Computed values

ordered K0.2Na0.8Cl (C2/m) was studied in the Bethe-Salpeter equation (on r2SCAN's bands), where its binding energy of the lowest singlet exciton by the Bethe-Salpeter equation equals 1.007 eV, its height of the first bright exciton above the lowest singlet equals 0.000 meV, its separation of the lowest singlet from the first that isn't dark equals 0.000 meV, its total oscillator strength of the first bright exciton equals 3.83 per nm³, its best-polarised oscillator strength of the first bright exciton equals 11.5 per nm³ and its height of the lowest singlet exciton above the lowest triplet equals 131.0 meV.

Na2Ca3Al2F14 (I213) was studied in r2SCAN, where its volume equals 13 Å³/atom. In the lab, it shows a volume of 12.85 Å³/atom (diffraction).

BaTiSe3 (P63/mmc) was studied in r2SCAN, where its calculated band gap equals 0.0 eV. Experimentally, BaTiSe3 (P63/mmc) has a band gap of 0.2 eV (polarised FTIR transmission).

Pb2CoTaO6 (C2/m) was studied in r2SCAN+U, where its density equals 9.83 g/cm³ and its energy above competing phases equals 101 meV/atom.